{"compound": "B1 TlCl", "method": "GGA-PBEsol", "remark": "without LO-TO splitting", "highest-frequency Γ mode without LO–TO splitting [cm-1]": 77, "measured": "TlCl (Pm-3m): zone-centre TO phonon = 63 cm⁻¹ (infrared reflectivity oscillator fit)"}
{"compound": "ScCuCs2Cl6", "space_group": "P-3m1, trigonal", "method": "PET-OMAD-S (machine-learned potential)", "remark": "without LO-TO splitting", "highest-frequency Γ mode without LO–TO splitting [cm-1]": 301}
{"compound": "Al2NiRu", "space_group": "P4/mmm, tetragonal", "method": "GGA-PBEsol", "remark": "without LO-TO splitting", "highest-frequency Γ mode without LO–TO splitting [cm-1]": 386}
{"compound": "LuKS2", "space_group": "R-3m, rhombohedral", "system": "biaxially strained by +1.5% in the (10-10) plane", "method": "GGA-PBEsol", "remark": "without LO-TO splitting", "highest-frequency Γ mode without LO–TO splitting [cm-1]": 276, "measured": "unstrained LuKS2 (R-3m): highest zone-centre phonon = 287 cm⁻¹ (single crystal, 300 K, Raman)"}
{"compound": "InBN2", "space_group": "P-62m, hexagonal", "method": "rev-vdW-DF2", "remark": "without LO-TO splitting", "highest-frequency Γ mode without LO–TO splitting [cm-1]": 1384}
{"compound": "Hf3ZrO8", "space_group": "P-42m", "system": "-3.6% biaxial strain in the (001) plane, other dimensions held", "method": "GGA-PBEsol", "remark": "without LO-TO splitting", "highest-frequency Γ mode without LO–TO splitting [cm-1]": 783}
{"compound": "ordered Mg0.75Zn0.25O", "space_group": "R-3m, rhombohedral", "method": "MACE-MPA-0 (machine-learned potential)", "remark": "without LO-TO splitting", "highest-frequency Γ mode without LO–TO splitting [cm-1]": 579}
{"compound": "C-type Sc2O3", "method": "PET-MAD-S 1.6 (machine-learned potential)", "remark": "without LO-TO splitting", "highest-frequency Γ mode without LO–TO splitting [cm-1]": 648, "measured": "highest zone-centre phonon = 669 cm⁻¹ (powder, Raman)"}